HSE06 hybrid DFT run on monoclinic ZnAgAu6Sr2 (C2/m, No. 12), neutral H interstitial defect, calculated in a cell of 30 atoms finished: density of states within about 0.4 eV of the Fermi energy = 0.284 states/eV per atom
r2SCAN meta-GGA run on trigonal Yb3Si5 (P31m, No. 157), Si-site Ge (3-fold site), sublattice concentration 1/15 finished: lattice parameter a = 6.636 angstrom, unit-cell parameter c = 4.140 angstrom, average bond length at the dopant site (3 nearest neighbors) = 2.467 angstrom, ΔV_atom/V_atom = -0.014 %
PET-OMat-S (machine-learned potential) run on monoclinic InPdBa(001) (C2/m, No. 12), 22.8 Å thick layer finished: surface energy σ = 0.30 J/m2
DFT (PBEsol) run on hexagonal Zr3C2S (P63/mmc, No. 194), neutral S on the C site, 48-site supercell, all Δμ = 0 relative to the elemental phases finished: E_f = -0.18 eV
DFT (PBEsol) run on rhombohedral CaB2SiO6 (R-3, No. 148) finished: theoretical maximum gap around the Fermi energy = 5.824 eV, theoretical ε(lowest unoccupied) − ε(highest occupied) = 5.824 eV
r2SCAN meta-GGA run on tetragonal Pt3CoSc2Si4 (P-4m2, No. 115) finished: lattice parameter a = 3.851 angstrom, unit-cell parameter c = 10.45 angstrom
r2SCAN+D3(BJ) run on orthorhombic Sc2YN3 (Cmcm, No. 63) finished: theoretical bandgap energy = 0.89 eV
DFT (PBEsol) run on triclinic Ag3SbF12 (P-1, No. 2), neutral F self-interstitial, calculated in a cell of 32 atoms finished: theoretical ε(lowest unoccupied) − ε(highest occupied) = 0.000 eV
MACE-MPA-0 (machine-learned potential) run on tetragonal FeRu3Sc4 (I4/mmm, No. 139) finished: atomic volume = 16.5 Å^3/atom
LAK run on YCo5 (P6/mmm) finished: density of states within about 0.4 eV of the Fermi energy = 0.962 states/eV per atom, spin polarisation near the Fermi level = -68.92 %, largest on-site spin moment = 1.845 Bohr magnetons [observed: ordered moment 1.72 μB (for Co, polarized neutron diffraction)]
HISS run on monoclinic Nb2Ta4Si2C7P (Pm, No. 6), two solute atoms near each other (remark: doubtful: it includes the strain energy of another functional's geometry) finished: pair interaction energy E_int (negative values indicate attraction) = -4.058 eV
DFT (PBEsol) run on tetragonal RhIrFeV (I-4m2, No. 119), neutral Fe on the Rh site, calculated in a cell of 32 atoms (remark: doubtful) finished: density of states within about 0.4 eV of the Fermi energy = 0.943 states/eV per atom, spin polarisation near the Fermi level = -1.76 %, total magnetic moment per cell = 0.955 Bohr magnetons, largest on-site spin moment = 2.372 Bohr magnetons
HSE06 hybrid DFT run on AgGaSeSO8 (Cm) finished: hole effective mass (harmonic mean over directions) = 3.312 m0
DFT-LDA run on triclinic TiNb2Ta3C6 (P-1, No. 2) finished: density of states within about 0.4 eV of the Fermi energy = 0.340 states/eV per atom
DFT-LDA run on monoclinic Ga2MnTiY2B (Cm, No. 8) finished: magnetic moment per atom = 0.29 Bohr magnetons per atom
r2SCAN meta-GGA run on trigonal ordered Mg0.25Cd0.75Se0.75Te0.25(11-20) (P3m1, No. 156), 10.9 Å thick layer finished: ionization potential (IP) = 5.74 eV
AK13 run on monoclinic ordered Ga0.625Al0.375As0.875Sb0.125 (Pm, No. 6), neutral As monovacancy (site 4 of 7), calculated in a cell of 32 atoms (remark: doubtful: the moment doesn't fit the electron count, so bands are partly filled on this k-mesh) finished: total magnetic moment per cell = 0.889 Bohr magnetons, largest on-site spin moment = 0.162 Bohr magnetons
r2SCAN meta-GGA run on V6Ge2P (P31m), neutral Ge vacancy, 27-atom cell finished: avg. 1NN radial relaxation around the defect (+ outward, − inward) = 0.007 angstrom, largest host-atom relaxation distance = 0.233 angstrom
r2SCAN+D3(BJ) run on monoclinic NbTiSi4(001) (C2/m, No. 12), 14.3 Å thick layer finished: density of states within about 0.2 eV of the Fermi energy = 0.427 states/eV per atom
HSE06 hybrid DFT run on trigonal Rb2Sb2Al2O7 (P-3m1, No. 164), O-site H (5-fold site), sublattice concentration 1/14 finished: theoretical maximum gap around the Fermi energy = 2.120 eV, theoretical ε(lowest unoccupied) − ε(highest occupied) = 1.571 eV, total magnetic moment per cell = 1 Bohr magnetons, largest on-site spin moment = 0.502 Bohr magnetons
PET-OMat-S (machine-learned potential) run on orthorhombic Ba4SbS2(110) (Cmcm, No. 63), 8.9 Å thick layer finished: surface energy σ = 0.36 J/m2
r2SCAN meta-GGA run on La2RuIr3 (P63/mmc) finished: atomic volume = 19.0 Å^3/atom
DFT-LDA run on trigonal IrWNbO9 (P3, No. 143), neutral O monovacancy (next to 1 Nb and 1 W), calculated in a cell of 36 atoms finished: density of states within about 0.4 eV of the Fermi energy = 0.352 states/eV per atom
DFT (PBEsol) run on tetragonal Pt5ScP (P4/mmm, No. 123), neutral Sc monovacancy, 28-site supercell, all Δμ = 0 relative to the elemental phases finished: E_f = 5.32 eV
TM run on orthorhombic PdRbCsSe2(010) (Imm2, No. 44), 15.2 Å thick layer finished: ionization potential (IP) = 3.84 eV
DFT-LDA run on hexagonal Ni5Mo(10-10) (P-62m, No. 189), 7.5 Å thick layer (remark: doubtful: it includes the strain energy of another functional's geometry) finished: surface energy σ = 3.04 J/m2
DFT (PBEsol) run on monoclinic HgSn5Se6(010) (C2/m, No. 12), 6.3 Å thick layer finished: work function φ = 4.38 eV
TASK run on monoclinic CaLi2I4(110) (C2/m, No. 12), 17.3 Å thick layer finished: conduction band minimum below the vacuum level = 1.55 eV
r2SCAN+D3(BJ) run on monoclinic W3TaS4Se4 (Cm, No. 8), Se-site Sb (site 1 of 4), 12.5% Sb doping finished: density of states within about 0.4 eV of the Fermi energy = 0.254 states/eV per atom
SCAN+rVV10 run on Ca3Y3AgS8 (R-3m), neutral S vacancy (5-fold site), 30-atom cell finished: theoretical maximum gap around the Fermi energy = 0.506 eV, theoretical ε(lowest unoccupied) − ε(highest occupied) = 0.506 eV
HSE06 hybrid DFT run on tetragonal ordered Hf0.5Ti0.5Ga (P4/mmm, No. 123), Hf-site Mo, sublattice concentration 1/8 finished: density of states within about 0.4 eV of the Fermi energy = 0.445 states/eV per atom
DFT (PBEsol) run on SnTi5, thin film exposing the (100) face, ~8 Å thick, outermost Ti replaced by Nb finished: work function φ = 4.54 eV